First-principles data

compound & symmetry & system & functional & result & experimental value \\
\hline
CsNaZrO3 & I4mm & - & DFT-r2SCAN & volume 16.8 Å³/atom & - \\
SrNH & R3m & - & r²SCAN+rVV10 & formation energy -0.84 eV/atom & - \\
SrPd2Zn2 & I4/mmm & - & phonons alone in r²SCAN, at 300 K & mean free path of electrons at 300 K in r2SCAN 16.4 nm & - \\
Rb$_{3}$PdC$_{2}$F & Amm2 & - & r²SCAN+rVV10 & formation energy -0.79 eV/atom & - \\
SrGa & Pm-3m & - & DFT-r2SCAN & calculated band gap 0.00 eV & - \\
rhombohedral RbGeI$_{3}$ & - & - & r²SCAN+rVV10 & density 4.34 g/cm³; energy above competing phases 33 meV/atom; cohesive energy 2.71 eV/atom & - \\
KPdH$_{2}$ & P4/mmm & - & DFT-r2SCAN & resistivity at 300 K of a square wire 8 nm wide in r2SCAN 5.8 μΩ cm & - \\
CsBr2Cl & P2/m & gap: HSE06, wavelength: 589, thickness: 500 & r²SCAN+rVV10 with independent particles and HSE06's gap & spread of the onset of absorption between polarisations 3.83 eV; absorption coefficient at 589 nm 0.00 per μm; limiting solar efficiency of a film 500 nm thick 2.1 %; electronic permittivity by independent particles 4.20; Abbe number 6.6 & - \\
BaPt$_{2}$In$_{2}$ & I4/mmm & - & r²SCAN+rVV10 & magnetic moment 0.00 μB/atom & - \\
NaAlTe$_{2}$ & I4/mcm & - & r²SCAN+rVV10 & lowest optical vibration 62 cm⁻¹; highest vibration at Γ, with the longitudinal shift 346 cm⁻¹; frequency of Na in step with its own copies 97 cm⁻¹ & - \\
LaWN$_{3}$ & R3c & temperature: 300, grain: 50 & DFT-r2SCAN & lattice thermal conductivity in its best direction at 300 K by the Boltzmann equation in r2SCAN 7.85 W/(m K); lattice thermal conductivity in its worst direction at 300 K by the Boltzmann equation in r2SCAN 6.89 W/(m K); ratio of the best direction's lattice thermal conductivity to the worst's at 300 K by the Boltzmann equation in r2SCAN 1.14; mean lattice thermal conductivity with one isotope of each element at 300 K by the Boltzmann equation in r2SCAN 7.54 W/(m K); mean width of the phonons, as a share of their frequency, at 300 K by the Boltzmann equation in r2SCAN 1.9 %; share of the lattice thermal conductivity that is tunnelling between modes at 300 K by the Boltzmann equation in r2SCAN 7 % & - \\
Hf$_{2}$TlC MAX phase & - & - & anisotropic Eliashberg theory in PBEsol & superconducting temperature by anisotropic Eliashberg theory 0.0 K & - \\
CsTlF$_{2}$ & R-3m & - & r²SCAN+rVV10 & magnetic moment 0.00 μB/atom & - \\
HfNb$_{2}$H$_{4}$ & I4$_{1}$/a & - & DFT-r2SCAN & volume 9.6 Å³/atom & - \\
orthorhombic CaCl$_{2}$ & Pnnm & - & DFT-r2SCAN & electronic permittivity 2.71 & - \\
rutile GeO$_{2}$ & P4$_{2}$/mnm & - & r²SCAN, averaged at 300 K & mean hole mass 1.39 mₑ & - \\
RbTlO$_{2}$ & R-3m & - & DFT-r2SCAN & magnetic moment 0.00 μB/atom & - \\
Pd$_{2}$Te & Fm-3m & - & DFT-r2SCAN & density 9.36 g/cm³; energy above competing phases 112 meV/atom; cohesive energy 3.72 eV/atom; states at Fermi level 0.60 per eV per atom & - \\
defect chalcopyrite ZnAl$_{2}$Te$_{4}$ & - & - & DFT-r2SCAN & electron effective mass 0.31 m_e & - \\
alpha-KTe & - & - & DFT-r2SCAN & calculated Kane energy of the transition across the least direct gap 0.05 eV & - \\
anti-Ruddlesden-Popper Ca$_{4}$Sb$_{2}$O & I4/mmm & - & r²SCAN+rVV10 & density 3.95 g/cm³; cohesive energy 4.35 eV/atom & - \\
ScTiN$_{2}$ & P4/mmm & - & r²SCAN, for the best-conducting or the mean polarisation & energy of the lowest plasmon for the best-conducting or the mean polarisation 1.87 eV & - \\
Zn$_{2}$TlSb$_{2}$ & I4cm & - & DFT-r2SCAN & volume 26.3 Å³/atom & - \\
NiSi$_{3}$P$_{4}$ & I-42m & - & DFT-r2SCAN & volume 17.3 Å³/atom & volume = 17.22 Å³/atom (diffraction) \\